First-principles data

InB3P2Sb2 (space group P-4m2) was studied in PBEsol, where its atomic volume equals 17.7 Å³ per atom. tetragonal Cu₄Sn intermetallic (space group I4/m) (+1.6% biaxial strain in the (001) plane) was studied in r2SCAN, where its atomic volume equals 13.6 Å³ per atom. trigonal S1 Se3 Zr2 (space group P3̄m1) was studied in r2SCAN+rVV10, where its atomic volume equals 25.0 Å³ per atom. Within HSE06, monoclinic Y₄ZrNbZn₆ intermetallic (space group C2/m) is found to have an atomic volume of 20.8 Å³ per atom. tetragonal Pb2 Se1 Te1 (space group P4/nmm) was studied in r2SCAN, where its atomic volume equals 32.3 Å³ per atom. rhombohedral indium mononitride (InN) (space group R3m) was studied in r2SCAN, where its atomic volume equals 15.6 Å³ per atom. When InN (P63mc) is measured, the volume is 15.39 Å³/atom (diffraction). rhombohedral C1 Ge1 Zr2 (space group R3̄m) was studied in PET-MAD-S 1.6 (machine-learned potential), where its atomic volume equals 16.6 Å³ per atom. monoclinic AgAl₄ intermetallic (space group C2/m) was studied in HSE06, where its atomic volume equals 16.6 Å³ per atom. rhombohedral Cd5 S1 Se4 (space group R3m) was studied in PBEsol+D3(BJ), where its atomic volume equals 26.7 Å³ per atom. Ta3Sn (space group Pm-3n) was studied in mBEEF, where its atomic volume equals 17.9 Å³ per atom. When it is measured, the volume is 18.36 Å³/atom (diffraction). Within PBEsol, tetragonal barium strontium ruthenium oxide Ba₂SrRuO₆ (space group I4/m) (remark: not the ground state) is found to have an atomic volume of 15.2 Å³ per atom. Within LDA, cubic trilithium nitride (Li₃N) (space group Pm3̄m) (+1.5% uniaxial strain along [001]) is found to have an atomic volume of 14.5 Å³ per atom. Experiment gives unstrained Li3N (P6/mmm) a volume of 11.36 Å³/atom (diffraction).